Simulation summary

Formula  Symmetry  System  Method  Volume [Å³ per atom]  observed
Li4Zn4AsP3  P-43m  -  r2SCAN meta-GGA  15.9  -
orthorhombic AgCuSn8  C222, orthorhombic  -  PET-MAD-S 1.6 (machine-learned potential)  24.9  -
In4P2AsSb  R3m  -  r2SCAN meta-GGA  28.7  -
tetragonal SrBiNO2  I4/mcm, tetragonal  at p = 7.5 GPa  DFT (PBE)  14.9  -
orthorhombic WMo2  Fmmm, orthorhombic  biaxially strained by +2% in the (100) plane  CHGNet 0.3.0 (machine-learned potential)  16.2  -
rhombohedral NaNbN2  R-3m, rhombohedral  -  PET-MAD-S 1.6 (machine-learned potential)  11.9  -
trigonal Sn3SeTe2  P-3m1, trigonal  biaxially strained by -0.75% in the (0001) plane  DFT (PBEsol)  29.2  -
monoclinic Sn3SiGe4  Cm, monoclinic  uniaxial strain ∥ [010]: -0.75%  PET-MAD-S 1.6 (machine-learned potential)  27.1  -
monoclinic Ga5As3Sb2  Cm, monoclinic  biaxially strained by -0.75% in the (001) plane  PET-OMAD-S (machine-learned potential)  24.7  -
monoclinic Ni8GeSi7  Pm, monoclinic  uniaxial strain ∥ [001]: +3.6%  r2SCAN meta-GGA  12.2  -
gamma-LiAlO2  -  biaxially strained by -1.6% in the (001) plane  PET-MAD-S 1.6+D3(BJ) (machine-learned potential)  10.0  unstrained LiAlO2 (P41212): volume = 10.52 Å³/atom (diffraction)
trigonal Cd2ZnTe3  P-3m1, trigonal  -  DFT (PBE)  27.1  -
tetragonal TaNb2B2  P4/mbm, tetragonal  biaxially strained by +4.5% in the (001) plane  PET-OMAD-S (machine-learned potential)  13.2  -
hexagonal La2O3  P-3m1  +1.5% biaxial strain in the (0001) plane  r2SCAN meta-GGA  16.6  unstrained La2O3 (Ia-3): volume = 18.62 Å³/atom (diffraction)
tetragonal KBiF6  P4_2/mcm, tetragonal  at p = 4 GPa  PET-OMat-S (machine-learned potential)  16.4  KBiF6 (P-4c2) at ambient pressure: volume = 17.33 Å³/atom (diffraction)
trigonal LaLuSc2O6  P-3m1, trigonal  biaxially strained by +0.5% in the (0001) plane  CHGNet 0.3.0 (machine-learned potential)  14.4  -
anyuiite (Pb2Au)  -  -  DFT-LDA  24.6  volume = 25.13 Å³/atom (diffraction)
tetragonal Mg2CdFeO4  P4/mmm, tetragonal  at p = 10 GPa  DFT (PBEsol)  10.8  -
Ge  Ia-3  -1% biaxial strain in the (111) plane  rev-vdW-DF2  22.2  unstrained Ge (Fd-3m): volume = 22.63 Å³/atom (298 K, diffraction)
TiMoAl6  C2/m  -  DFT (PBEsol)  15.1  -
PbSnS2  R-3m  -  DFT (PBE)  26.0  -
orthorhombic CsInSe  Cmcm, orthorhombic  -  r2SCAN meta-GGA  39.3  -
orthorhombic SrSnO3  Imma, orthorhombic  biaxially strained by +0.75% in the (001) plane  rigid-ion Morse (force field)  13.5  unstrained SrSnO3 (Pnma): volume = 13.07 Å³/atom (diffraction)
orthorhombic AlGa2N3  Imm2, orthorhombic  biaxially strained by +1% in the (001) plane  DFT (PBEsol)  11.2  -
trigonal Na2PdC2  P-3m1, trigonal  at p = 2.5 GPa  DFT (PBEsol)  16.7  -
tetragonal HfZr3S8  P-4m2, tetragonal  -  revPBE  21.2  -
tetragonal EuMnCoAs2  I-4m2, tetragonal  uniaxial strain ∥ [110]: -2.4%  DFT (PBEsol)  16.2  -
orthorhombic Pb3HfNb2O9  Cmmm, orthorhombic  biaxially strained by -1.2% in the (001) plane  DFT (PBEsol)  13.2  -
rhombohedral NbSi4CGe4  R3m, rhombohedral  -  DFT (PBEsol)  19.1  -
2H-Si  -  -  GFN1-xTB (tight binding)  22.0  Si (Fd-3m): volume = 20.02 Å³/atom (300 K, diffraction)
rock-salt TiN  Fm-3m  -  r2SCAN meta-GGA  9.5  volume = 9.51 Å³/atom (diffraction)
α-quartz SiO2  -  -  non-SCC DFTB (tight binding)  12.3  volume = 13.03 Å³/atom (diffraction)